Simulation summary

PBEsol gives chalcopyrite CuGaS2 (temperature: 300) a c-axis lattice thermal conductivity at 300 K (BTE, PBEsol) of 15.53 W/(m K). In the lab, it shows a thermal conductivity of 9.3 W/(m K) (295 K).